HoRhSb (Pnma) by r²SCAN → cell volume per atom 20.9 Å³/atom
HfCo3B2 (P6/mmm) by r²SCAN → cell volume per atom 10.0 Å³/atom [lab value: volume 10.27 Å³/atom (diffraction)]
Pb3TiO5 (P21/m) by HSE → cell volume per atom 17.0 Å³/atom
HfGeO4 (I41/a) by r²SCAN → cell volume per atom 10.3 Å³/atom [lab value: volume 10.34 Å³/atom (diffraction)]
Ba2Nb2O7 (C2/m) by r²SCAN → cell volume per atom 20.4 Å³/atom
MgSi(BO3)2 (R-3) by r²SCAN → cell volume per atom 8.2 Å³/atom
LiGdCuTe4 (P4/nmm) by r2SCAN+rVV10 → cell volume per atom 26.1 Å³/atom
Pb2TeO5 (C2/c) by HSE06+D3 → cell volume per atom 14.3 Å³/atom [lab value: volume 14.66 Å³/atom (diffraction)]
RbGdMo2O8 (Pbcn) by r²SCAN → cell volume per atom 16.6 Å³/atom
NaTaO3 (Pnma) by r²SCAN → cell volume per atom 12.8 Å³/atom [lab value: volume 12.54 Å³/atom (diffraction)]
Pb5Hf2Ti3O15 (Pmm2) by r²SCAN → cell volume per atom 13.5 Å³/atom
alpha-Li3BN2 by r²SCAN → cell volume per atom 9.3 Å³/atom [lab value: volume 9.45 Å³/atom (diffraction)]
Sn8Po(CN)(SCN)7F8 (Cm) by r2SCAN+rVV10 → cell volume per atom 20.0 Å³/atom
Cd2InBi5 (C2/m) by r2SCAN+rVV10 → cell volume per atom 30.7 Å³/atom
BiOS (I4/mmm) by r2SCAN+rVV10 → cell volume per atom 18.6 Å³/atom
Cs2Pd3Se4 (Fmmm) by r2SCAN+rVV10 → cell volume per atom 28.2 Å³/atom
orthorhombic BaSi2 by r²SCAN → cell volume per atom 29.5 Å³/atom [lab value: volume 29.03 Å³/atom (diffraction)]
BiSb7Te12 (C2/m) by r2SCAN+rVV10 → cell volume per atom 33.1 Å³/atom
ScTi9N9 (P-1) by GGA-PBEsol → cell volume per atom 9.9 Å³/atom
AlSb2Se2Br4 (P-1) by r2SCAN+rVV10 → cell volume per atom 31.3 Å³/atom
BaRh2P2 (I4/mmm) by r²SCAN → cell volume per atom 19.8 Å³/atom
Co2Si-type Sr2Ge by HSE → cell volume per atom 33.9 Å³/atom [lab value: volume 33.67 Å³/atom (diffraction)]
NaTl7Ti8W8O40F8 (Cm) by r2SCANh → cell volume per atom 15.0 Å³/atom
SrAu2Al3 (C2/m) by r²SCAN → cell volume per atom 20.3 Å³/atom